Calculated properties

With DFT-PBEsol, we obtain for tetragonal Al2MnCu intermetallic [P4/mmm, No. 123] a length of lattice vector a of 2.800 Å and a length of lattice vector c of 6.496 Å.
With HSE06@PBE, we obtain for a 2D sheet of monoclinic ordered In0.5Ga0.5Se [Cm, No. 8] (3 layers) (remark: doubtful) an electron affinity χ of 3.68 eV.
In the lab, Fe0.5Pd0.5 (alloy, Fm-3m) shows a saturation moment per atom of 1.586 μB. With DFT (LDA), we obtain for rhombohedral FePd intermetallic [R-3m, No. 166] a magnetization M of 1.62 μB/atom.
Calculations on the (010) surface of orthorhombic WMoGeSi3 [Amm2, No. 38] (6.9 Å film) with DFT-PBEsol yield a surface formation energy of 2.32 J/m^2.
Calculations on a 2D sheet of monoclinic BiTaSe4 (bismuth tantalum selenide) [P2/m, No. 10] (2 layers) with DFT (LDA) (remark: doubtful) yield a WF of 5.63 eV.
With WC, we obtain for the (110) surface of rock-salt ZrN [Fm-3m, No. 225] (9.6 Å film) (remark: doubtful: it includes the strain energy of another functional's geometry) a surface formation energy of 2.82 J/m^2.
Calculations on a neutral Se vacancy (V_Se) (site 5 of 7) in monoclinic TiPt3SSe7 [Pm, No. 6] (24-atom cell) with rev-vdW-DF2 yield a density of states within about 0.4 eV of the Fermi energy of 0.326 states/eV per atom.
Calculations on the (11-20) surface of trigonal BaAg2S2 (barium silver sulfide) [P-3m1, No. 164] (8.8 Å film) with DFT-PBEsol yield an IP of 4.13 eV.
With mBJ, we obtain for substitutional Fe on the Ti site (Fe_Ti) in cubic SrTiO3 [Pm-3m, No. 221] (1 in 8) a cell spin magnetic moment of 2 Bohr magnetons and a maximum local spin moment of 1.550 Bohr magnetons.
With DFT-PBE, we obtain for the (001) surface of monoclinic ordered PdGe0.5Si0.5 [P21, No. 4] (10.7 Å film) (remark: doubtful: the cells may differ in a second way, such as a distortion that only some of them made, so their differences needn't come from the stated change) a ⟨dNN⟩ of 2.453 Å, a film thickness measured between the outermost atomic centers of 9.360 Å and a closest atom–atom distance of 2.365 Å.
Calculations on monoclinic Hf3Ti3C2N4 [Cm, No. 8] with DFT (r2SCAN) yield a length of lattice vector a of 10.41 Å, a b-axis lattice constant of 3.134 Å and a length of lattice vector c of 8.887 Å.
With RPBE, we obtain for the (001) surface of pyrite PdSe2 (9.2 Å film) a density of states within about 0.2 eV of the Fermi energy of 0.404 states/eV per atom.
With DFT-PBEsol, we obtain for tetragonal ordered Al0.75Ga0.25Te [I-42m, No. 121] a theoretical energy band gap of 0.00 eV.
Calculations on the (001) surface of orthorhombic Nb2MoSi6 (niobium molybdenum silicide) [C222, No. 21] (19.6 Å film) with DFT (r2SCAN) yield a density of states within about 0.2 eV of the Fermi energy of 0.447 states/eV per atom.
Calculations on a 2D sheet of monoclinic TaNbS2Se2 [Cm, No. 8] (1 layer) with rev-vdW-DF2 yield a WF of 5.94 eV.
With DFT-PBEsol, we obtain for trigonal Cr4MoW3N8 (chromium molybdenum tungsten nitride) [P-3m1, No. 164] (remark: doubtful) a density of 11.23 g cm⁻³, a ⟨dNN⟩ of 2.059 Å, a length of lattice vector a of 5.542 Å, a length of lattice vector c of 5.381 Å, a mean nearest-neighbour (NN) distance of molybdenum for a coordination number of 6 of 2.159 Å and a mean nearest-neighbour (NN) distance of tungsten for a coordination number of 6 of 2.153 Å.